{"compound": "ZrS2", "space_group": "#166", "system": "+3% biaxial strain in the (0001) plane", "method": "vdW-DF2", "energy relative to the unstrained cell [meV/atom]": 18.83, "mean in-plane stress, positive in tension [GPa]": 3.798}
{"compound": "Ga2BiSbO8", "space_group": "#65", "method": "PBEsol+D3(BJ)", "remark": "doubtful: it includes the strain energy of another functional's geometry", "formation energy [eV per atom]": -1.54}
{"compound": "ordered Sn0.5Ge0.2Si0.3", "space_group": "#44", "system": "-0.8% biaxial strain in the (100) plane", "method": "LDA", "volume [Å³ per atom]": 26.8}
{"compound": "LiYNiSi", "space_group": "#216", "method": "HSE06", "calculated band gap [eV]": 0.85}
{"compound": "ZnScInSSe3", "space_group": "P1", "method": "HSE06", "volume [Å³ per atom]": 27.4}
{"compound": "ordered Ga0.5Al0.5N", "space_group": "#160", "system": "-0.5% uniaxial strain along [11-20]", "method": "r²SCAN", "lattice constant a [Å]": 3.138, "lattice constant c [Å]": 15.38, "density [g/cm³]": 4.754, "mean distance to the nearest neighbour [Å]": 1.900, "shortest distance from N to its first shell of neighbours [Å]": 1.882, "longest distance from N to its first shell of neighbours [Å]": 1.961}
{"compound": "Al4InNAs4", "space_group": "#44", "method": "MACE-MPA-0 (machine-learned potential)", "formation energy [eV per atom]": -0.44}
{"compound": "NbWPt2", "space_group": "#47", "method": "PBEsol", "density of states within about 0.2 eV of the Fermi level [states/eV per atom]": 0.757, "mean Fermi velocity [10⁵ m/s]": 4.050, "shear modulus (Hill average) [GPa]": 144.7, "Young's modulus (Hill average) [GPa]": 372.1, "Drude plasma energy (mean over directions) [eV]": 6.111, "resistivity times mean free path, ρλ (mean over directions) [10⁻¹⁶ Ω m²]": 7.841}
{"compound": "W2Ru2CN", "space_group": "#6", "method": "r2SCAN+SOC", "calculated band gap [eV]": 0.00}
{"compound": "RhCu", "space_group": "#99", "method": "r2SCAN+SOC", "formation energy [eV per atom]": 0.07}
{"compound": "AgSi", "space_group": "#11", "method": "PBEsol", "formation energy [eV per atom]": 0.23}
{"compound": "TiMo5Ge2", "space_group": "#115", "method": "r²SCAN", "resistivity from phonons at 300 K (in the basal plane) [μΩ cm]": 24.43, "resistivity from phonons at 300 K (along c) [μΩ cm]": 35.49, "electron-phonon coupling constant λ": 0.471, "electrons' mean free path at 300 K [nm]": 5.132}
{"compound": "PbHfO3", "space_group": "#160", "method": "HSE06", "calculated smallest direct gap [eV]": 4.158, "lab value": "PbHfO3 (perovskite, Pbam): band gap 3.4 eV (optical measurement)"}
{"compound": "HgPb2Sn2Te5", "space_group": "#44", "method": "TM", "density of states within about 0.2 eV of the Fermi level [states/eV per atom]": 0.249}
{"compound": "Au2MgSiO4", "space_group": "#12", "method": "r²SCAN", "remark": "doubtful", "static dielectric constant": 13.0}
{"compound": "RbLi2F3", "space_group": "#71", "method": "r2SCAN-L", "remark": "doubtful: it includes the strain energy of another functional's geometry", "formation energy [eV per atom]": -2.95}
{"compound": "La2SnSe", "space_group": "#166", "method": "optB88-vdW", "volume [Å³ per atom]": 32.6}
{"compound": "ordered Mg0.5Cd0.5Mn2Te3", "space_group": "#156", "system": "on the lattice of MgCdZn4Te6", "method": "optB88-vdW", "magnetic moment [μB per atom]": 1.64}
{"compound": "NbZn2Al", "space_group": "P4/mmm", "method": "HSE06", "remark": "without LO-TO splitting", "highest zone-center phonon [cm⁻¹]": 326}
{"compound": "WCo", "space_group": "P4/mmm", "method": "LDA", "formation energy [eV per atom]": -0.03}
{"compound": "Sn3PtO8", "space_group": "Immm", "method": "WC", "formation energy [eV per atom]": -1.35}
{"compound": "CdZnGeSe4", "space_group": "#82", "system": "+2.4% uniaxial strain along [100]", "method": "PET-MAD-S 1.6+D3(BJ) (machine-learned potential)", "energy relative to the unstrained cell [meV/atom]": 1.616, "uniaxial stress, positive in tension [GPa]": 0.833}
{"compound": "RbKNaSb", "space_group": "#186", "method": "PET-OMAD-S (machine-learned potential)", "bulk modulus [GPa]": 14}
{"compound": "W6RhNi", "space_group": "#200", "method": "PBEsol", "bulk modulus [GPa]": 307}
{"compound": "Ni3Ag2AuIn6", "space_group": "R-3", "method": "optB86b-vdW", "remark": "doubtful: it includes the strain energy of another functional's geometry", "formation energy [eV per atom]": -0.06}
{"compound": "WTiSi", "space_group": "#59", "system": "on the lattice of WMoSi", "method": "r²SCAN", "electron-phonon coupling constant λ": 0.584, "electrons' mean free path at 300 K [nm]": 3.444}
{"compound": "MgCdGe2As4", "space_group": "I-4", "system": "+2% uniaxial strain along [100], other dimensions held", "method": "PBEsol", "remark": "without LO-TO splitting", "highest zone-center phonon [cm⁻¹]": 282}
{"compound": "half-Heusler TaIrGe", "system": "-2% biaxial strain in the (110) plane", "method": "PBEsol", "lowest optical phonon at the zone centre (negative if imaginary) [cm⁻¹]": 179.4, "mean electronic relative permittivity": 18.38, "long-wavelength refractive index (mean over directions)": 4.287}
{"compound": "RuNi2Al2Ge", "space_group": "#139", "method": "SOGGA", "volume [Å³ per atom]": 12.2}
{"compound": "HfTi2SiC4", "space_group": "#156", "method": "EV93", "electron effective mass [electron masses]": 0.71}
{"compound": "AgBSe2", "space_group": "#15", "method": "vdW-DF3-opt1", "volume [Å³ per atom]": 20.0}
{"compound": "rocksalt ZnO", "space_group": "#225", "system": "-1.5% uniaxial strain along [001]", "method": "r²SCAN", "volume [Å³ per atom]": 9.8, "lab value": "unstrained ZnO (P63mc): volume 11.90 Å³/atom (298 K, diffraction)"}